Computed values

Compound, Symmetry, Theory, Birefringence magnitude, Optical refractive index, measured
cubic Y3ScO6, No. 206, "r2SCAN0, of the electrons alone, at long wavelengths", 0.000, 1.871, -
SiC, P6222, "r2SCANh, of the electrons alone, at long wavelengths", 0.012, 3.106, "SiC (wurtzite, P63mc): refractive index 2.648 (at 589.5 nm); SiC (α (4H or 6H)): size of the birefringence 0.043 (single crystal, at 589 nm)"
tetragonal RbInTe2, No. 140, "r2SCAN, of the electrons alone, at long wavelengths", 0.430, 2.536, -
trigonal Cs3ScSi2O6F2, No. 164, "r2SCAN, of the electrons alone, at long wavelengths", 0.080, 1.693, -
triclinic SiB8O8F12, No. 1, "r2SCAN, of the electrons alone, at long wavelengths", 0.083, 1.342, -
orthorhombic KNa2PO4, No. 31, "r2SCAN, of the electrons alone, at long wavelengths", 0.001, 1.502, -
triclinic Zn8(NH2)8ClF7, No. 1, "r2SCAN, of the electrons alone, at long wavelengths", 0.037, 1.525, -
tetragonal LaBiV2O8, No. 82, "r2SCAN, of the electrons alone, at long wavelengths", 0.127, 2.324, -
orthorhombic MgAl3GeN5, No. 20, "r2SCAN, of the electrons alone, at long wavelengths", 0.038, 2.111, -
WSi2O6, C2/c, "HSE06, on the structure from r2SCAN+U, of the electrons alone, at long wavelengths", 0.006, 1.802, -
orthorhombic vanadium dioxyfluoride, No. 55, "r2SCAN+U, of the electrons alone, at long wavelengths", 0.763, 1.985, -
rhombohedral CaHgO2, No. 166, "r2SCANh, of the electrons alone, at long wavelengths", 0.262, 1.935, -
HgSi2O5, Pbcn, "r2SCAN0, of the electrons alone, at long wavelengths", 0.074, 1.602, -
Au2GaAlS4, P2/m, "r2SCANh, of the electrons alone, at long wavelengths", 0.327, 2.675, -
rhombohedral scandium aluminate, No. 161, "r2SCAN, of the electrons alone, at long wavelengths", 0.058, 1.976, -
cubic iridium monoboride, No. 216, "HSE06+D3, of the electrons alone, at long wavelengths", 0.000, 6.431, -
tetragonal lanthanum scandate, No. 105, "r2SCAN, of the electrons alone, at long wavelengths", 0.033, 2.163, "LaScO3 (Pnma): refractive index 2.15 (film, ellipsometry at 400 nm)"
K2Mg3Te4, Pm, "r2SCAN, of the electrons alone, at long wavelengths", 0.135, 2.143, -
orthorhombic LaAlN2, No. 33, "r2SCAN, of the electrons alone, at long wavelengths", 0.140, 2.515, -
monoclinic lutetium oxide, No. 12, "PBE0, of the electrons alone, at long wavelengths", 0.087, 1.909, Lu2O3 (Ia-3): refractive index 1.9349 (at 589 nm)
rhombohedral barium titanate, No. 160, "r2SCAN, of the electrons alone, at long wavelengths", 0.109, 2.290, "BaTiO3 (P4mm): size of the birefringence 0.064 (single crystal, at 600 nm), refractive index 2.49 (at 514 nm)"
monoclinic mercurous molybdate, No. 13, "r2SCAN, of the electrons alone, at long wavelengths", 0.681, 2.475, -
cubic Si4C3, No. 199, "r2SCANh, of the electrons alone, at long wavelengths", 0.000, 2.895, -
monoclinic Li2CuTiO4, No. 12, "HSE06, on the structure from r2SCAN+U, of the electrons alone, at long wavelengths", 0.411, 2.039, -